DFT results

GGA-PBE predicts that hexagonal ordered Ta0.5Nb0.5N (space group #187) (biaxially strained by +2% in the (11-20) plane) has a volume of 11.0 Å³/atom.

WC predicts that Ga2AsSb (space group P3m1) has a volume of 26.2 Å³/atom.

BLYP gives trigonal ordered Ga0.5Al0.5N (space group #156) (biaxially strained by +0.5% in the (0001) plane) a volume of 11.6 Å³/atom.

GGA-PBEsol gives orthorhombic Ag1 Fe5 Ni4 Pt2 (space group #25) a volume of 12.1 Å³/atom.

In experiments on LuS (Fm-3m), the volume is 18.85 Å³/atom (diffraction). GGA-PBEsol gives rock-salt LuS a volume of 18.7 Å³/atom.

In the lab, CuGaO2 (R-3m) shows a volume of 11.32 Å³/atom (diffraction). AM05 gives 2H-CuGaO2 (space group P63/mmc) a volume of 11.0 Å³/atom.

PBE+U predicts that orthorhombic Cr1 O3 Sc1 (space group #62) has a volume of 10.4 Å³/atom.

MACE-MPA-0 (machine-learned potential) predicts that cubic ordered Sc0.5Ga0.5N (space group #227) has a volume of 10.6 Å³/atom.

When PbBiO2Cl (Cmcm) is measured, the volume is 19.49 Å³/atom (diffraction). GGA-PBE predicts that perite (PbBiO2Cl) has a volume of 20.9 Å³/atom.

GGA-PBEsol gives NbP (space group I41md) (+1.5% biaxial strain in the (110) plane) a volume of 15.9 Å³/atom.

GFN1-xTB (tight binding) predicts that orthorhombic B6 N5 Sb1 (space group #38) has a volume of 10.4 Å³/atom.

When SiC (R3m) is measured, the volume is 10.35 Å³/atom (diffraction). RPBE gives 4H-SiC a volume of 10.7 Å³/atom.

Experimentally, Rh2CuSn (Fm-3m) has a volume of 14.51 Å³/atom (diffraction). AM05 gives L21 Rh2CuSn a volume of 14.3 Å³/atom.

MEAM (force field) gives MnCoNi6 (space group Pmm2) (+1.5% uniaxial strain along [001]) a volume of 11.2 Å³/atom.

GGA-PBEsol predicts that cubic B1 Sb1 (space group #221) has a volume of 16.2 Å³/atom.

Experiment gives Sc3InN (Pm-3m) a volume of 17.60 Å³/atom (diffraction). PET-OMat-S (machine-learned potential) gives inverse perovskite Sc3InN a volume of 17.9 Å³/atom.

PET-OMat-S (machine-learned potential) predicts that GaSnTe2 (space group P4/mmm) has a volume of 29.7 Å³/atom.

As measured, unstrained GaN (P63mc) has a volume of 11.52 Å³/atom (diffraction). PET-OMat-S (machine-learned potential) gives beta-GaN (biaxially strained by -2.4% in the (110) plane) a volume of 11.3 Å³/atom.

PET-OMAD-S (machine-learned potential) predicts that Ti2V2CN (space group C2/m) (-0.5% biaxial strain in the (001) plane) has a volume of 11.3 Å³/atom.

When N1 Ti1 (Fm-3m) is measured, the volume is 9.51 Å³/atom (diffraction). GGA-PBE predicts that N1 Ti1 has a volume of 9.6 Å³/atom.

optB88-vdW predicts that hexagonal Se1 Te1 W1 (space group #187) has a volume of 24.2 Å³/atom.

GGA-PBE predicts that orthorhombic N5 Sc4 Y1 (space group #71) (biaxially strained by +1.5% in the (001) plane) has a volume of 12.4 Å³/atom.

Measurements on Nb1 Te2 (C2/m) find a volume of 26.20 Å³/atom (diffraction). r2SCAN+rVV10 predicts that hexagonal Nb1 Te2 (space group #194) has a volume of 27.0 Å³/atom.

GGA-PBE gives orthorhombic Ag2 Cu1 Sn1 (space group #25) a volume of 18.2 Å³/atom.